First-principles data

Y2CuZn2 (C2/m)
functional: r2SCAN
bulk modulus K: 72 GPa

rock-salt RbH (Fm-3m)
functional: r²SCAN+rVV10
bulk modulus K: 13 GPa
observed: bulk modulus 10 GPa (powder, high-pressure X-ray diffraction)

BaSi2O5 (C2/c, No. 15)
functional: r2SCAN
bulk modulus K: 56 GPa

ScMg5Ag6 (Immm)
functional: r2SCAN
bulk modulus K: 72 GPa